With DFT-r2SCAN, we obtain for phosphorus-site nitrogen (NP) in tetragonal Al₄PAs₂Sb (P-42m) (substituted fraction x = 1/8) a lattice parameter a of 5.717 angstrom, a lattice parameter c of 5.709 angstrom, an average nearest-neighbor distance at the 4-coordinate dopant site of 2.024 angstrom and a relative change in volume per atom of -1.965 %. Calculations on B4 MgO with HSE06@PBE yield a calculated bandgap of 4.99 eV. In experiments on MgO (Fm-3m), the band gap is 7.8 eV (direct). Calculations on B substituting for Si (site 2 of 3) in Ge7Si3 (Cm) (1 in 9) with DFT (LDA) yield a substitution energy E_sub of 0.87 eV. Calculations on a nanosheet of orthorhombic Ge₂SSe (Pmc2₁) (3 layers thick) with LAK (remark: doubtful) yield an E_vac − E_CBM of 3.28 eV. With DFT-PBEsol, we obtain for monoclinic YInSc₃AlN₆ (Cm) a hole effective mass (harmonic mean over directions) of 0.587 m0 and a mixing enthalpy with respect to Cm Y₂Sc₃AlN₆ and Cm In₂Sc₃AlN₆ of -5.279 meV atom⁻¹. Calculations on selenium-site phosphorus (PSe) in trigonal TaPt₂S₄Se₂ (P-3m1) (substituted fraction x = 1/8) with vdW-DF-C09 (remark: doubtful: it includes the strain energy of another functional's geometry) yield a substitution energy E_sub of 0.41 eV. Calculations on a neutral missing carbon atom (VC) in rhombohedral TiHfCN (R3m) (28-site supercell, all Δμ = 0 relative to the elemental phases) with PET-OMAD-S (machine-learned potential) yield an energy of formation of 1.76 eV. With DFT-r2SCAN, we obtain for a neutral missing hafnium atom (VHf) (site 1 of 3) in monoclinic Hf₃Zr₂C₂N₃ (Cm) (30-site supercell, all Δμ = 0 relative to the elemental phases) (remark: doubtful: it includes the strain energy of another functional's geometry) an energy of formation of 5.03 eV. With MACE-MPA-0 (machine-learned potential), we obtain for SrCaPbTiO6 (I-4) a cell volume per atom of 13.3 Å^3/atom. With DFT (LDA), we obtain for cubic Sc₆B₂TlSn (Fm-3m) a bulk modulus K of 90 GPa. Calculations on the (010) surface of RuNiGeSi (Pmn21) (16.5 Å film) with DFT-r2SCAN yield a surface energy γ of 2.36 J m-2. Calculations on a tin substitutional (SnGe) in Ge (substituted fraction x = 1/32) with PBE0 yield a calculated largest energy gap near the Fermi level of 0.831 eV and a calculated ε(lowest unoccupied) − ε(highest occupied) of 0.831 eV. Calculations on a sheet of YCI (C2/m) (1 layer) with vdW-DF-cx (remark: doubtful: it includes the strain energy of another functional's geometry) yield a formation energy of -1.08 eV atom⁻¹. With rev-vdW-DF2, we obtain for a neutral copper interstitial defect (Cuᵢ) in rhombohedral lead bismuth telluride PbBi₂Te₄ (R3m) (28-site supercell, all Δμ = 0 relative to the elemental phases) an energy of formation of 0.63 eV. Calculations on orthorhombic TiPBr (Pmmn) with PET-OMAD-S (machine-learned potential) (remark: doubtful: it includes the strain energy of another functional's geometry) yield a formation energy of -1.01 eV atom⁻¹. Calculations on a nanosheet of orthorhombic MoReS₃Se (Pmn2₁) (2 layers thick) with r2SCAN+rVV10 (remark: doubtful) yield a work function Φ of 4.27 eV. With PBE+D3(BJ), we obtain for monoclinic tin niobium sulfide SnNb₂S₆ (C2/m) a N(E) within ~0.2 eV of E_F of 0.230 states/eV per atom. Calculations on neutral antisite sulfur on the selenium sublattice (SSe) in orthorhombic Li₃PS₂Se₂ (Fmm2) (32-site supercell, all Δμ = 0 relative to the elemental phases) with RPBE (remark: doubtful: it includes the strain energy of another functional's geometry) yield an energy of formation of -0.39 eV. Calculations on a (111) slab of cubic copper oxide Cu₂O (Pn-3m) (7.4-Å-thick slab) with DFT-PBEsol yield a calculated bandgap of 0.60 eV. Experiment gives bulk Cu2O (cuprite, Pn-3m) a band gap of 2.17 eV. With DFT-PBE, we obtain for Ti3Cr2N5 (C2/m) a spin polarisation near the Fermi level of -4.62 % and a highest spin moment of any atom of 2.667 μ_B. With PET-MAD-S 1.6 (machine-learned potential), we obtain for the (110) surface of Ta2TiC3 (I4/mmm) (8.8 Å film) a surface energy γ of 1.65 J m-2. With DFT-PBE, we obtain for a neutral missing tungsten atom (VW) in hexagonal intermetallic WRh₃ (P6₃/mmc) (biaxially strained by +1% in the (0001) plane, supercell of 24 atoms, rhodium-rich) an energy of formation of 1.67 eV. Calculations on P substituting for C (next to 1 Hf and 3 Si) in HfSiC2 (P3m1) (8.33% P) with DFT-r2SCAN yield a lattice parameter a of 3.385 angstrom, a lattice parameter c of 5.488 angstrom, an average nearest-neighbor distance at the 4-coordinate dopant site of 2.428 angstrom and a relative change in volume per atom of 3.996 %. With DFT (LDA), we obtain for a (010) slab of monoclinic magnesium zinc sulfide MgZn₂S₃ (Cc) (11.5-Å-thick slab) a surface energy γ of 0.68 J m-2.